Crystal & Symmetry & Case & measured & Method & Remark & Result \\
\hline
Hf2S5TeW & P3m1 & - & - & r2SCAN+D3(BJ) & - & density of states within about 0.2 eV of the Fermi level 0.381 states/eV per atom \\
CaF6Sr2 & Immm & - & - & r2SCAN+D3(BJ)-ATM & - & mean electronic relative permittivity 2.178; long-wavelength refractive index (mean over directions) 1.476 \\
AlGa3P4 & Pm & - & - & PBEsol & - & calculated band gap 1.34 eV \\
F6PTl & R-3 & - & - & HSE06 & - & lowest optical phonon at the zone centre (negative if imaginary) 15.99 cm⁻¹ \\
CuS2Sc & I-42d & at the lattice parameters of CuInS2 & - & PBEsol & without LO-TO splitting & highest zone-center phonon 348 cm⁻¹ \\
As2BaCaZn & Cmc21 & - & - & PBEsol & without LO-TO splitting & highest zone-center phonon 248 cm⁻¹ \\
P3SiTa2 & P-4m2 & at the lattice parameters of Hf2SiP3 & - & PBEsol & - & resistivity times mean free path, ρλ (along c) 49.99 10⁻¹⁶ Ω m² \\
spinel Mg2O4Si & - & +2% isotropic strain within the (110) plane & unstrained Mg2O4Si (forsterite, Pnma): band gap 7.8 eV & HSE06 & - & calculated smallest direct gap 6.571 eV \\
AsCa2SiZn2 & P-6m2 & - & - & HSE06 & - & density of states within about 0.2 eV of the Fermi level 0.447 states/eV per atom \\
O7ScSi2Y & C2 & - & - & PBEsol & - & density 3.759 g/cm³; mean distance to the nearest neighbour 1.731 Å; lattice constant a 6.689 Å; lattice constant b 8.675 Å; lattice constant c 4.695 Å; β of the conventional cell 101.6 ° \\
LaNiSiN & P4/nmm & - & - & r²SCAN & - & formation energy -1.23 eV per atom \\
HfO8TiZr2 & Cmm2 & - & - & PBEsol & - & volume 12.0 Å³ per atom \\
AlMn3Zn2 & Cmmm & - & - & r²SCAN & without LO-TO splitting & highest zone-center phonon 311 cm⁻¹ \\
gamma-Ge3N4 & Fd-3m & -1% uniaxial strain along [001] & unstrained Ge3N4 (Fd-3m): highest zone-centre phonon 856 cm⁻¹ (powder, Raman spectroscopy) & HSE06 & without LO-TO splitting & highest zone-center phonon 882 cm⁻¹ \\
CuIr2Rh & P4mm & - & - & r²SCAN & - & density of states within about 0.2 eV of the Fermi level 0.694 states/eV per atom; mean Fermi velocity 4.996 10⁵ m/s; Drude plasma energy (mean over directions) 6.405 eV; Drude plasma energy (in the basal plane) 6.688 eV; Drude plasma energy (along c) 5.797 eV; resistivity times mean free path, ρλ (mean over directions) 7.097 10⁻¹⁶ Ω m² \\
tetragonal Si2Y & - & +1% isotropic strain within the (001) plane & - & r2SCAN-L & - & density of states within about 0.2 eV of the Fermi level 0.436 states/eV per atom; energy relative to the unstrained cell 0.946 meV/atom; mean in-plane stress, positive in tension 0.793 GPa \\